Computed values

In4CaSb2 [C2/m]
functional: PBEsol
ρ: 6.719 g/cm3
mean NN distance: 3.167 Å
a: 10.88 Å
lattice parameter b: 4.154 Å
lattice parameter c: 8.277 Å
angle between the a and c axes of the conventional cell: 101.1 °

Cu2HgPbTe4 [I-42m]
functional: r²SCAN
ρ: 6.965 g/cm3
mean NN distance: 2.658 Å
a: 6.295 Å
lattice parameter c: 12.58 Å
Pb-site bond length averaged over the 4 nearest neighbours: 2.928 Å

Ga2SrO4 [P21]
functional: r²SCAN
ρ: 4.775 g/cm3
mean NN distance: 1.931 Å
a: 5.317 Å
lattice parameter b: 8.984 Å
lattice parameter c: 8.495 Å
angle between the a and c axes of the conventional cell: 93.76 °

LaNi2P2 [I4/mmm]
functional: PBEsol
ρ: 7.084 g/cm3
mean NN distance: 2.440 Å
a: 3.962 Å
lattice parameter c: 9.502 Å
La-site bond length averaged over the 16 nearest neighbours: 3.079 Å
expt.: a = 4.007, c = 9.632 Å (diffraction)

SnBa2O4 [Pbam]
functional: r²SCAN
ρ: 6.437 g/cm3
mean NN distance: 2.251 Å
a: 6.468 Å
lattice parameter b: 10.58 Å
lattice parameter c: 3.449 Å
Ba-site bond length averaged over the 7 nearest neighbours: 2.734 Å
expt.: SnBa2O4 (I4/mmm): density 6.4 g/cm³ (nanostructure, experimental, nanocrystalline powder, hydrostatic in toluene)

FeIrSrGe2 [I-4m2]
functional: r²SCAN
ρ: 8.460 g/cm3
mean NN distance: 2.623 Å
average nearest-neighbor distance around Ir (CN = 4): 2.463 Å

GaAu2Sr [R-3m]
functional: PBEsol
ρ: 9.887 g/cm3
mean NN distance: 2.808 Å
a: 4.495 Å
lattice parameter c: 15.87 Å
Au-site bond length averaged over the 6 nearest neighbours: 2.760 Å

HgSnS2 [R3m]
functional: r²SCAN
ρ: 5.983 g/cm3
mean NN distance: 2.614 Å
a: 4.062 Å
lattice parameter c: 22.34 Å
Sn-site bond length averaged over the 5 nearest neighbours: 2.977 Å

AgNiHf [I4mm]
functional: r²SCAN
ρ: 11.82 g/cm3
mean NN distance: 2.685 Å
a: 3.326 Å
lattice parameter c: 8.765 Å
Ni-site bond length averaged over the 10 nearest neighbours: 2.782 Å

Hf3ZrS8 [Pm]
functional: r2SCAN+D3(BJ)
ρ: 5.384 g/cm3
mean NN distance: 2.542 Å
a: 6.307 Å
lattice parameter b: 3.642 Å
lattice parameter c: 12.04 Å
angle between the a and c axes of the conventional cell: 100.1 °

BiAsS3 [Pmn21]
functional: r2SCAN+D3(BJ)
ρ: 5.260 g/cm3
mean NN distance: 2.444 Å
a: 3.736 Å
lattice parameter b: 11.69 Å
lattice parameter c: 10.99 Å
average nearest-neighbor distance around As (CN = 3): 2.423 Å

Ga3AlN2As2 [Pmm2]
functional: r²SCAN
ρ: 5.293 g/cm3
mean NN distance: 2.117 Å
a: 3.566 Å
lattice parameter b: 3.612 Å
lattice parameter c: 10.08 Å
N-site bond length averaged over the 4 nearest neighbours: 2.047 Å

Au2Pt [Cmcm]
functional: r²SCAN
ρ: 19.43 g/cm3
mean NN distance: 2.795 Å
a: 8.506 Å
lattice parameter b: 4.946 Å
lattice parameter c: 4.786 Å
Au-site bond length averaged over the 12 nearest neighbours: 2.879 Å

PbSn3Hg4S4 [P3m1]
functional: PBEsol
ρ: 8.163 g/cm3
mean NN distance: 2.777 Å
a: 8.186 Å
lattice parameter c: 5.237 Å
average nearest-neighbor distance around Sn (CN = 6): 2.891 Å
average nearest-neighbor distance around Pb (CN = 6): 2.996 Å

Cd5S4Te [R3m]
functional: r²SCAN
ρ: 4.997 g/cm3
mean NN distance: 2.570 Å
a: 4.250 Å
lattice parameter c: 52.13 Å
Cd-site bond length averaged over the 4 nearest neighbours: 2.608 Å

Y2BaSe3 [P-3m1]
functional: PBEsol
ρ: 5.846 g/cm3
mean NN distance: 2.922 Å
a: 4.145 Å
lattice parameter c: 10.54 Å
Y-site bond length averaged over the 6 nearest neighbours: 2.870 Å

AgTi4 [I4/mmm]
functional: r²SCAN
ρ: 5.784 g/cm3
mean NN distance: 2.851 Å
a: 2.911 Å
lattice parameter c: 20.29 Å
Ag-site bond length averaged over the 8 nearest neighbours: 2.913 Å

Y3MgN [Pm-3m], -1.5% (001) biaxial strain
functional: r²SCAN
ρ: 4.446 g/cm3
mean NN distance: 2.615 Å
shortest Mg nearest-neighbour distance: 3.399 Å
longest Mg–X distance (X = first-shell neighbor): 3.443 Å
out-of-plane strain ε⊥ for the (001) orientation: 1.060 %

BiInS4 [P2/c]
functional: r²SCAN
ρ: 5.038 g/cm3
mean NN distance: 2.405 Å
a: 5.928 Å
lattice parameter b: 7.267 Å
lattice parameter c: 6.926 Å
angle between the a and c axes of the conventional cell: 92.93 °

In3Al5P6Bi2 [R3m]
functional: r²SCAN
ρ: 4.505 g/cm3
mean NN distance: 2.482 Å
a: 4.105 Å
lattice parameter c: 82.09 Å
Bi-site bond length averaged over the 4 nearest neighbours: 2.715 Å

Zr2HfY3P6 [C2/m]
functional: r²SCAN
ρ: 5.543 g/cm3
mean NN distance: 2.690 Å
a: 6.659 Å
lattice parameter b: 11.53 Å
lattice parameter c: 6.724 Å
angle between the a and c axes of the conventional cell: 109.3 °

VWTa2 [P4/mmm]
functional: r²SCAN
ρ: 15.20 g/cm3
mean NN distance: 2.761 Å
a: 3.201 Å
lattice parameter c: 6.363 Å
V-site bond length averaged over the 8 nearest neighbours: 2.755 Å

HfNa2F6 [P-31m]
functional: r²SCAN
ρ: 4.557 g/cm3
mean NN distance: 2.069 Å
a: 5.447 Å
lattice parameter c: 4.799 Å
Hf-site bond length averaged over the 6 nearest neighbours: 2.009 Å

Zr5ScC3 [Cm]
functional: r²SCAN
ρ: 5.703 g/cm3
mean NN distance: 2.291 Å
a: 5.777 Å
lattice parameter b: 10.01 Å
lattice parameter c: 5.740 Å
angle between the a and c axes of the conventional cell: 109.6 °

δ-Al3Pd2
functional: r²SCAN
ρ: 6.139 g/cm3
mean NN distance: 2.536 Å
a: 4.211 Å
lattice parameter c: 5.175 Å
Pd-site bond length averaged over the 11 nearest neighbours: 2.686 Å
expt.: density 6.132 g/cm³ (X-ray), a = 4.227, c = 5.167 Å

BaTe [Pm-3m], -1.5% (001) biaxial strain
functional: r²SCAN
ρ: 5.920 g/cm3
mean NN distance: 3.641 Å
shortest Te nearest-neighbour distance: 3.641 Å
longest Te–X distance (X = first-shell neighbor): 3.641 Å
out-of-plane strain ε⊥ for the (001) orientation: 0.344 %
expt.: unstrained BaTe (Fm-3m): density 5.13 g/cm³ (298 K)

Hg2TeSe [Pmn21]
functional: r2SCAN+D3(BJ)
ρ: 8.269 g/cm3
mean NN distance: 2.668 Å
a: 4.357 Å
lattice parameter b: 8.970 Å
lattice parameter c: 6.246 Å
average nearest-neighbor distance around Se (CN = 3): 2.630 Å

ZnAu2SiS2Se2 [C2]
functional: HSE06
ρ: 6.526 g/cm3
mean NN distance: 2.290 Å
a: 13.13 Å
lattice parameter b: 5.182 Å
lattice parameter c: 5.651 Å
angle between the a and c axes of the conventional cell: 110.1 °

In2CuLiTeSe3 [Cm]
functional: HSE06
ρ: 5.129 g/cm3
mean NN distance: 2.524 Å
a: 8.387 Å
lattice parameter b: 8.526 Å
lattice parameter c: 7.301 Å
angle between the a and c axes of the conventional cell: 124.5 °

GaMo4GeC2 [P-6m2]
functional: r²SCAN
ρ: 8.600 g/cm3
mean NN distance: 2.269 Å
a: 3.104 Å
lattice parameter c: 12.73 Å
Mo-site bond length averaged over the 3 nearest neighbours: 2.121 Å

AgRu3NbTi [Amm2]
functional: r²SCAN
ρ: 10.15 g/cm3
mean NN distance: 2.638 Å
a: 3.168 Å
lattice parameter b: 4.387 Å
lattice parameter c: 12.99 Å
Ag-site bond length averaged over the 14 nearest neighbours: 2.883 Å

ZnAgPdCa [R3m]
functional: r²SCAN
ρ: 6.420 g/cm3
mean NN distance: 2.707 Å
a: 4.441 Å
lattice parameter c: 14.52 Å
Ag-site bond length averaged over the 10 nearest neighbours: 2.897 Å